Ni4AgPdSn2 in R3m | DFT-PBEsol | volume per atom: 14.1 Å^3/atom
cuprite (Cu$_{2}$O), under biaxial strain of +2.4% in the (111) plane, other dimensions fixed | DFT-PBE (remark: without LO-TO splitting) | highest Γ-point phonon frequency: 562 cm-1 [measured: unstrained Cu2O (cuprite, Pn-3m): highest zone-centre phonon = 605 cm⁻¹ (single crystal, infrared reflectance with Kramers-Kronig transformation)]
RuV$_{2}$CoO$_{6}$ in R3, rhombohedral | DFT-PBEsol | calculated band-gap energy: 0.00 eV
Bh PtCo | WC | N(E) within ~0.2 eV of E$_{F}$: 0.970 states/eV per atom | mean Fermi speed: 3.808 10⁵ m/s | spin polarisation near the Fermi level: -62.89 % | largest local magnetic moment (spin contribution): 1.923 μ_B [measured: PtCo (CuAuI type, P4/mmm): ordered moment = 1.6 μB (for Co, atomically ordered)]
MgZnO2 in P-4m2, -0.75% biaxial strain in the (001) plane | PBE+U+D3(BJ) | calculated lowest direct band-gap energy E$_{dir}$: 2.173 eV [measured: MgZnO2 (alloy, P63mc): band gap = 4.5 eV (film)]
PbSi$_{9}$ in I$\bar{4}$, tetragonal | PET-OMat-S (machine-learned potential) | volume per atom: 22.0 Å^3/atom
BiSbTe$_{3}$ in P2/m, monoclinic, +1% axial strain in the [010] direction | PBE+D3(BJ) (remark: doubtful) | strain energy E$_{s}$: 0.510 meV per atom
InBN$_{2}$ in P3m1, trigonal | DFT (LDA) | volume per atom: 10.1 Å^3/atom
AlPS$_{4}$ in P$\bar{4}$2c, tetragonal | DFT (LDA) | calculated lowest direct band-gap energy E$_{dir}$: 2.543 eV
Mg6FeNiO8 in Fm-3m, cubic | SevenNet-l3i5 (machine-learned potential) (remark: not the ground state; without LO-TO splitting) | highest Γ-point phonon frequency: 501 cm-1
ordered LuIn$_{0.5}$Ga$_{0.5}$O$_{3}$ in P$\bar{6}$m2, hexagonal | DFT-PBE | hole eff. mass (directional harmonic avg.): 1.268 m_0
Sc$_{3}$BAl$_{2}$N$_{6}$ in Amm2, orthorhombic | DFT-HSE06 | calculated lowest direct band-gap energy E$_{dir}$: 2.255 eV
ordered W$_{0.25}$Mo$_{0.75}$S$_{0.75}$Te$_{1.25}$ in Pm, monoclinic | rev-vdW-DF2 | volume per atom: 23.0 Å^3/atom
NiCo$_{4}$Si$_{10}$ in C2/m, monoclinic, -1.6% axial strain in the [001] direction | GFN1-xTB (tight binding) | volume per atom: 13.8 Å^3/atom
ordered Cs$_{0.5}$K$_{0.5}$Cl in R$\bar{3}$m, rhombohedral, P = 2 GPa | DFT-PBEsol | cell parameter a: 4.460 angstrom | c-axis lattice parameter: 22.44 angstrom | crystallographic density D$_{x}$: 3.130 g/cm³ | mean nearest-neighbour distance: 3.124 angstrom
Na$_{2}$CO$_{3}$ in C2/m, monoclinic, (001) plane strained biaxially by -1.5% | PET-OMAD-S (machine-learned potential) | strain energy E$_{s}$: 1.907 meV per atom | direction-averaged in-plane stress σ$_{ip}$ (positive for tension): -1.764 GPa
Ga2AlPAs2 in Imm2, -0.5% biaxial strain in the (001) plane | DFT-PBE | minimum optical phonon frequency ω$_{min}$ at the Γ point (imaginary modes negative): 77.89 cm-1
Al3Ga4As7 in R3m | DFT (LDA) | formation energy per atom: -0.40 eV atom⁻¹
Si3C2Ge in P63mc | rev-vdW-DF2 | cell parameter a: 3.028 angstrom | c-axis lattice parameter: 21.07 angstrom | crystallographic density D$_{x}$: 3.592 g/cm³ | mean nearest-neighbour distance: 1.980 angstrom
Ti$_{2}$HfSr$_{3}$O$_{9}$ in P4/mmm, tetragonal, (100) plane strained biaxially by -1% | DFT-PBEsol | calculated lowest direct band-gap energy E$_{dir}$: 2.049 eV
Cd2Zn2S3Se in P3m1 | DFT-PBEsol | volume per atom: 22.7 Å^3/atom
Y3Sc4N7 in R-3m, R-3m order with 43% unlike pairs | MACE-MPA-0+D3(BJ) (machine-learned potential) | incompressibility: 194 GPa
MoTaS$_{4}$ in P$\bar{6}$m2, hexagonal, (0001) plane strained biaxially by +1.2% | PBE+D3(BJ) | strain perpendicular to the (0001) plane: -0.289 %
PtCo$_{3}$Si$_{4}$ in R3, rhombohedral | GFN1-xTB (tight binding) | G$_{VRH}$: 50.49 GPa | Young's modulus E in the Hill approximation: 135.9 GPa | elastic stiffness constant C$_{11}$: 223.3 GPa | elastic stiffness constant C$_{12}$: 124.4 GPa | elastic stiffness constant C$_{13}$: 110.8 GPa | elastic stiffness constant C$_{33}$: 188.1 GPa
NaPO$_{3}$ in R$\bar{3}$c, rhombohedral, under biaxial strain of +3% in the (0001) plane, other dimensions fixed | DFT-r2SCAN | direction-averaged in-plane stress σ$_{ip}$ (positive for tension): 2.678 GPa
gamma-P$_{3}$N$_{5}$, -1.2% axial strain in the [001] direction | HSE06@PBE | calculated lowest direct band-gap energy E$_{dir}$: 4.768 eV
α-Si$_{3}$N$_{4}$ | HSE06@PBE | calculated lowest direct band-gap energy E$_{dir}$: 6.168 eV [measured: optical gap = 5.6 eV (powder, diffuse reflectance edge)]
ordered Ir$_{2}$Si$_{0.5}$Ge$_{0.5}$ in P$\bar{6}$m2, hexagonal | optB86b-vdW (remark: doubtful: it includes the strain energy of another functional's geometry) | formation energy per atom: -0.13 eV atom⁻¹
ordered Ga$_{0.5}$Al$_{0.5}$P$_{0.5}$As$_{0.5}$ in P3m1, trigonal, (0001) plane strained biaxially by -0.5% | DFT-PBEsol | hole eff. mass (directional harmonic avg.): 0.209 m_0 | strain energy E$_{s}$: 0.668 meV per atom | direction-averaged in-plane stress σ$_{ip}$ (positive for tension): -0.914 GPa
CeHfN2 in P4/mmm | PET-OMat-S (machine-learned potential) (remark: without LO-TO splitting) | highest Γ-point phonon frequency: 449 cm-1
ordered ZnS$_{0.5}$Se$_{0.5}$ in P3m1, trigonal | DFT-PBE | incompressibility: 63 GPa
TiTa$_{5}$C$_{6}$ in C2/m, monoclinic | SevenNet-0 (machine-learned potential) (remark: without LO-TO splitting) | highest Γ-point phonon frequency: 624 cm-1